Simulation summary

Hg5S4Se (R3m) by MACE-MPA-0 (machine-learned potential) → bulk modulus B 46 GPa
GeTaTi (P4/nmm, tetragonal) by GGA-PBEsol → bulk modulus B 180 GPa
SrCa3S4 (Cmmm) by MACE-MPA-0 (machine-learned potential) → bulk modulus B 55 GPa
AlLuS6Y2 (R3, rhombohedral) by MACE-MPA-0+D3(BJ) (machine-learned potential) → bulk modulus B 81 GPa
GaIn2Rh2Ru (I4/mmm, tetragonal) by GGA-PBEsol → bulk modulus B 189 GPa
LiPbPtY (F-43m, cubic) by PET-OMat-S+D3(BJ) (machine-learned potential) → bulk modulus B 92 GPa
Ag2Bi2SeTe3 (C2/m, monoclinic) by MACE-MPA-0 (machine-learned potential) → bulk modulus B 34 GPa
Mn6InGaC2 (Fm-3m) by PET-OMat-S (machine-learned potential) → bulk modulus B 131 GPa
K3Na3O2S (Cm) by r²SCAN → bulk modulus B 22 GPa
Ga2HfN2Nb3 (P3m1, trigonal) by SevenNet-0 (machine-learned potential) → bulk modulus B 166 GPa
rock-salt lanthanum monoselenide (Fm-3m, cubic) by GGA-PBEsol → bulk modulus B 78 GPa; vs experimental value: bulk modulus = 74 GPa
Ba2SSe3Sr2 (Pmmm, orthorhombic) by GGA-PBEsol → bulk modulus B 44 GPa
CSc3Si (Pm-3m, cubic) by SevenNet-l3i5 (machine-learned potential) → bulk modulus B 113 GPa
CsI2In (R-3m, rhombohedral) by PET-MAD-S 1.6 (machine-learned potential) → bulk modulus B 11 GPa
AlAs2Ga3Sb2 (P3m1, trigonal) by PET-MAD-S 1.6 (machine-learned potential) → bulk modulus B 58 GPa
Co2NiW (I4/mmm, tetragonal) by SevenNet-0 (machine-learned potential) → bulk modulus B 240 GPa
AuCu2 (Immm) by PET-OMAD-S (machine-learned potential) → bulk modulus B 154 GPa
Mg2O6TiZr (C2/m, monoclinic) by GGA-PBEsol → bulk modulus B 192 GPa
CaMg2Pd4Y (P-6m2, hexagonal) by GGA-PBEsol → bulk modulus B 80 GPa
CuScSrTe3 (P21/m, monoclinic) by GGA-PBEsol → bulk modulus B 42 GPa
zircon-type scandium vanadate by r²SCAN → bulk modulus B 164 GPa; vs experimental value: bulk modulus = 178 GPa (zircon, 300 K, high-pressure powder XRD)
Cd6S2SeTe3 (Cm, monoclinic) by SevenNet-0 (machine-learned potential) → bulk modulus B 38 GPa
PbS3SeSn2Zn (Cm, monoclinic) by GGA-PBEsol → bulk modulus B 37 GPa
AsF5Fr2O (I4mm, tetragonal) by PET-MAD-S 1.6 (machine-learned potential) → bulk modulus B 23 GPa
AlCo2Si3 (Pn-3m, cubic) by GGA-PBEsol → bulk modulus B 175 GPa
CrLa2MoO8 (C2, monoclinic) by r²SCAN (remark: doubtful) → bulk modulus B 129 GPa
SrGaScS4 (P4/nbm) by HSE → bulk modulus B 34 GPa
AlSnTi2 (I-4m2, tetragonal) by HSE → bulk modulus B 123 GPa
AlLa2Ni2 (Immm, orthorhombic) by GGA-PBEsol → bulk modulus B 80 GPa
FePd5V2 (I4/mmm, tetragonal) by GGA-PBEsol → bulk modulus B 206 GPa
Al2Ni4YZr (P-6m2, hexagonal) by HSE → bulk modulus B 124 GPa
BaCa (Pm-3m) by r²SCAN → bulk modulus B 11 GPa